First-principles data

| Formula | Space group | Case | Theory | Remark | Result | experimental value |
|---|---|---|---|---|---|---|
| Au2LaBaAs2 | P-3m1 | with the lattice vectors of BaLaNi2As2 | mBEEF | - | near-Fermi-level density of states (DOS, window half-width ≈ 0.2 eV) 0.305 states/eV per atom | - |
| CsRbCaCl4 | I4mm | +2.4% biaxial strain in the (001) plane, other dimensions held | DFT-LDA | - | E_strained − E_unstrained 7.081 meV per atom; mean in-plane stress σ_∥ (positive = tensile) 1.404 GPa | - |
| AlTe | Fm-3m | uniaxial [001] strain of +0.75% | PET-OMAD-S (machine-learned potential) | - | E_strained − E_unstrained 0.432 meV per atom; uniaxial stress (tension positive) 0.706 GPa | - |
| stannite CdCu2GeSe4 | I-42m | - | DFT (r2SCAN) | - | average volume per atom 23.1 Å³/atom | - |
| SnGe5Pb2 | Cmm2 | - | DFT (PBEsol) | - | average volume per atom 28.5 Å³/atom | - |
| ZrSeH2 | R3m | - | DFT (PBEsol) | - | bulk modulus K 110 GPa | - |
| TiNi2Si2 | I4/mmm | at 10 GPa | DFT (r2SCAN) | - | average volume per atom 12.1 Å³/atom | - |
| WTiSiC3 | P3m1 | - | DFT (PBEsol) | without LO-TO splitting | maximum zone-center phonon frequency (no LO-TO splitting) 782 1/cm | - |
| Al3CuPt2 | P4/mmm | - | r²SCAN+SOC | - | average volume per atom 13.9 Å³/atom | - |
| NaFeO6I | P312 | - | MACE-MPA-0+D3(BJ) (machine-learned potential) | - | VRH shear modulus G 37.51 GPa; Young's modulus E in the Hill approximation 96.08 GPa; C11 209.4 GPa; C12 86.76 GPa; C13 27.91 GPa; C33 71.50 GPa | - |
| ScAsO4 | P2/c | - | SevenNet-l3i5+D3(BJ) (machine-learned potential) | without LO-TO splitting | maximum zone-center phonon frequency (no LO-TO splitting) 776 1/cm | - |
| Hf2YN3 | P-3m1 | under uniaxial strain of +2% in the [0001] direction, other dimensions fixed | hybrid DFT (HSE06) | - | lowest q = 0 optical phonon frequency ν_opt (minus sign if imaginary) 97.96 1/cm | - |
| Bi2ZrHfS2 | Imm2 | - | hybrid DFT (HSE06) | - | near-Fermi-level density of states (DOS, window half-width ≈ 0.2 eV) 0.196 states/eV per atom | - |
| CeRbS2 | R-3m | under uniaxial strain of +2.4% in the [1-100] direction, other dimensions fixed | MACE-MPA-0 (machine-learned potential) | without LO-TO splitting | maximum zone-center phonon frequency (no LO-TO splitting) 225 1/cm | - |
| InGa3Sb4 | Pm | - | DFT (r2SCAN) | - | unit cell dimension a 7.252 Å; lattice parameter b 4.395 Å; length of lattice vector c 7.626 Å; mass per unit volume 5.541 g/cm³; average nearest-neighbour interatomic distance 2.674 Å; conventional-cell β 90.01 degrees | - |
| Pt2Mo | Immm | (100) biaxial strain, ε = +0.8% | HISS | without LO-TO splitting | maximum zone-center phonon frequency (no LO-TO splitting) 186 1/cm | - |
| Ta2MoSi6 | C222 | - | DFT-LDA | - | near-Fermi-level density of states (DOS, window half-width ≈ 0.2 eV) 0.316 states/eV per atom | - |
| L12 GaFe3 | - | - | DFT (r2SCAN) | - | unit cell dimension a 3.641 Å; mass per unit volume 8.162 g/cm³; average nearest-neighbour interatomic distance 2.575 Å; shortest bond length from Ga to its first coordination sphere 2.575 Å; maximum distance from Ga to its first-shell neighbors 2.575 Å | a = 3.679 Å (diffraction) |
| PdIr2Y3 | P4/mmm | - | DFT (r2SCAN) | - | ħω_p (directional average) 4.988 eV; unscreened plasma energy in the basal plane 4.431 eV; Drude ħω_p (c-axis component) 5.947 eV; ⟨ρλ⟩ (orientational average) 12.60 10⁻¹⁶ Ω m²; basal-plane resistivity scaling figure of merit (ρ_0λ) 13.29 10⁻¹⁶ Ω m²; ρλ figure of merit for c-axis transport 11.43 10⁻¹⁶ Ω m² | - |
| full-Heusler GaMnCo2 | - | uniaxial [110] strain of -0.8% | hybrid DFT (HSE06) | doubtful; without LO-TO splitting | maximum zone-center phonon frequency (no LO-TO splitting) 258 1/cm | GaMnCo2 (Fm-3m): highest zone-centre phonon = 260 cm⁻¹ (film, room-temperature infrared reflectance and transmittance) |
| PNO | P3_2 | - | AFQMC | - | atomisation energy per atom 4.918 eV/atom | - |
| PtBaSi3 | I4mm | - | SevenNet-0 (machine-learned potential) | - | frequency of the highest optical mode at Γ in the computed cell 306.5 1/cm | - |
| HP-Bi2O3 | - | +1.6% equibiaxial strain in (10-10), other strain components zero | DFT (PBEsol) | - | static ε_r 42.7 | unstrained Bi2O3 (P21/c): static permittivity = 18.2 (298 K, at 2 MHz) |
| InGa3As2P2 | Amm2 | - | DFT (PBEsol) | - | enthalpy of formation -0.29 eV/atom | - |
| Li2H4O2BrI | Pmm2 | uniaxial [001] strain of -0.5% | evGW@r²SCAN | - | calculated band-gap energy 7.24 eV | - |
| Ge2MnSe4 | R-3m | at 3 GPa | DFT-LDA | - | near-Fermi-level density of states (DOS, window half-width ≈ 0.2 eV) 0.487 states/eV per atom; spin polarization P close to the Fermi level -17.12 %; maximum local spin moment 2.808 μ_B | - |
| FeC2N2S2 | C2/m | uniaxial [100] strain of -0.75% | rVV10 | not the ground state | near-Fermi-level density of states (DOS, window half-width ≈ 0.2 eV) 0.414 states/eV per atom; spin polarization P close to the Fermi level -92.86 %; maximum local spin moment 3.229 μ_B; E_strained − E_unstrained 0.351 meV per atom; uniaxial stress (tension positive) -0.817 GPa | unstrained FeC2N2S2 (C2/m): ordered moment = 4.95 μB (for Fe, 10 K, neutron powder diffraction) |
| RuLaSr2O6 | R-3 | - | PBE0 | not the ground state | average volume per atom 14.7 Å³/atom | - |
| Ir4ZrMg3 | P4/mmm | with the lattice vectors of Mg3TaIr4 | DFT (PBEsol) | - | bulk resistivity at room temperature 4.4 μΩ·cm | - |
| TaAlCu4 | F-43m | - | HISS | - | lowest q = 0 optical phonon frequency ν_opt (minus sign if imaginary) 67.18 1/cm | - |
| NaH2N | P-42_1m | (001) biaxial strain, ε = -1% | DFT-LDA | - | E_strained − E_unstrained 0.465 meV per atom; mean in-plane stress σ_∥ (positive = tensile) -0.701 GPa | - |
| Si3Ge2Sn | P3m1 | -2.4% uniaxial strain along [0001], other dimensions held | DFT (r2SCAN) | - | E_strained − E_unstrained 7.460 meV per atom; uniaxial stress (tension positive) -4.260 GPa | - |